DFT results

Task: estimate the PBE+D3(BJ) result for Br$_2$Cl$_3$F$_3$ (Cm) (+0.75% biaxial strain in the (001) plane).
Answer: theoretical smallest direct gap 1.720 eV

Q: What does HSE06 give for HfSi$_5$N$_8$ (F-43m)?
A: The theoretical smallest direct gap is 4.709 eV.

Q: What does GLLB-SC give for TiSi2GeO8 (P-1) (at 8 GPa)?
A: The theoretical smallest direct gap is 3.913 eV.

Q: What does GGA-PBEsol give for MgCdZnO3 (P3m1)?
A: The theoretical smallest direct gap is 0.519 eV.

Q: What does HSE06@PBE give for calcite-type ZnCO$_3$?
A: The theoretical smallest direct gap is 6.553 eV.

Task: estimate the PBE0@PBE result for W2S3Te (P3m1) (+1% uniaxial strain along [1-100], other dimensions held).
Answer: theoretical smallest direct gap 2.217 eV

Task: estimate the LDA (VWN) result for 1T-SnSe$_2$ (P-3m1) (+2% biaxial strain in the (0001) plane, other dimensions held).
Answer: theoretical smallest direct gap 0.306 eV
In experiments on unstrained SnSe2 (CdI2 type, P-3m1), the smallest direct gap is 1.62 eV (single crystal, 300 K, forbidden direct transitions, optical absorption edge).

Q: What does HSE06@PBE give for Mg$_5$HgTe$_6$ (P3m1)?
A: The theoretical smallest direct gap is 1.696 eV.

Q: What does GGA-PBE give for SrPbZr2O6 (I-42m)?
A: The theoretical smallest direct gap is 3.386 eV.

Q: What does GGA-PBE give for HfZrSiGeO$_8$ (Imm2)?
A: The theoretical smallest direct gap is 1.360 eV.

Task: estimate the SCAN result for calcite-type MnCO3 (ε_biax = -1.5% in the (10-10) plane, all other strains zero).
Answer: theoretical smallest direct gap 3.196 eV

Q: What does r²SCAN give for SiO2 (Cc) (at 2 GPa)?
A: The theoretical smallest direct gap is 6.515 eV.
As measured, SiO2 (P42/mnm) at ambient pressure has an optical gap of 8.75 eV (single crystal, 290 K, optical absorption threshold).

Q: What does HSE06@PBE give for BaNCSCl (P2$_1$/m) (+3% uniaxial strain along [010], other dimensions held)?
A: The theoretical smallest direct gap is 5.452 eV.

Task: estimate the SCAN result for a sheet of BiIn2SbTe6 (-2% uniaxial strain along a shortest lattice vector).
Answer: theoretical smallest direct gap 0.352 eV

Q: What does HSE06@PBE give for SrIn$_2$P$_2$ (P6$_3$/mmc) (+3% uniaxial strain along [0001])?
A: The theoretical smallest direct gap is 1.147 eV.

Q: What does GGA-PBE give for Mg$_3$Cd$_3$SeTe$_5$ (P3m1) (+4.5% shear strain between [11-20] and [1-100])?
A: The theoretical smallest direct gap is 1.054 eV.

Q: What does HSE06@PBE give for MgZn$_3$O$_4$ (P3m1) (+2% biaxial strain in the (0001) plane, other dimensions held)?
A: The theoretical smallest direct gap is 2.898 eV.
Measurements on Mg0.25Zn0.75O (alloy, wurtzite, P63mc) find a band gap of 3.8 eV (film, 300 K, optical absorption).

Q: What does r²SCAN give for Zr3Ge3N8 (R3)?
A: The theoretical smallest direct gap is 2.742 eV.

Task: estimate the RPBE result for AsTaO$_4$ (Cmmm).
Answer: theoretical smallest direct gap 1.338 eV

Task: estimate the GLLB-SC result for InAlO3 (P63/mmc) (at 6 GPa).
Answer: theoretical smallest direct gap 4.934 eV

Task: estimate the GGA-PBE result for ScZnAlC2 (P-4m2) (at 1.5 GPa).
Answer: theoretical smallest direct gap 0.609 eV

Task: estimate the r2SCAN0 result for 1T-HfSe$_2$.
Answer: theoretical smallest direct gap 3.041 eV
Measurements on it find a smallest direct gap of 2.02 eV (1T, reflectivity).

Task: estimate the GW (G0W0 from PBE) result for diamond cubic Si.
Answer: theoretical smallest direct gap 3.203 eV
In the lab, it shows a smallest direct gap of 3.4 eV (diamond, approximate).

Q: What does HSE06@PBE give for hexagonal ZnSe?
A: The theoretical smallest direct gap is 2.182 eV.
In experiments on ZnSe (P63mc), the band gap is 2.8 eV (wurtzite).

Task: estimate the B3LYP result for delafossite LaCuO$_2$.
Answer: theoretical smallest direct gap 4.528 eV

Q: What does HSE06@PBE give for Ga2AlN3 (P63mc) (-3% biaxial strain in the (10-10) plane, other dimensions held)?
A: The theoretical smallest direct gap is 4.293 eV.
Experimentally, Ga2AlN3 (alloy, P63mc) has a band gap of 4.09 eV (film, photoluminescence peak).

Q: What does LDA give for Ca2AlTaO6 (I4/m)?
A: The theoretical smallest direct gap is 4.067 eV.

Q: What does PBE+D4 give for Al3PAsSb (Cm) (on the lattice of Ga3PAsSb)?
A: The theoretical smallest direct gap is 0.877 eV.

Q: What does HSE06@PBE give for Ba2ZnMoO6 (Fm-3m)?
A: The theoretical smallest direct gap is 4.087 eV.

Q: What does GW (G0W0 from PBE) give for GaAl2BN4 (Pm)?
A: The theoretical smallest direct gap is 4.686 eV.

Task: estimate the HSE06@PBE result for ilmenite-type LiNbO3 (R-3) (at 12 GPa).
Answer: theoretical smallest direct gap 5.805 eV
When LiNbO3 (R3c) at ambient pressure is measured, the smallest direct gap is 4.3 eV (single crystal, 298 K, direct transition).

Q: What does LDA give for PbZrO$_3$ (P4mm) (-0.75% biaxial strain in the (001) plane)?
A: The theoretical smallest direct gap is 2.500 eV.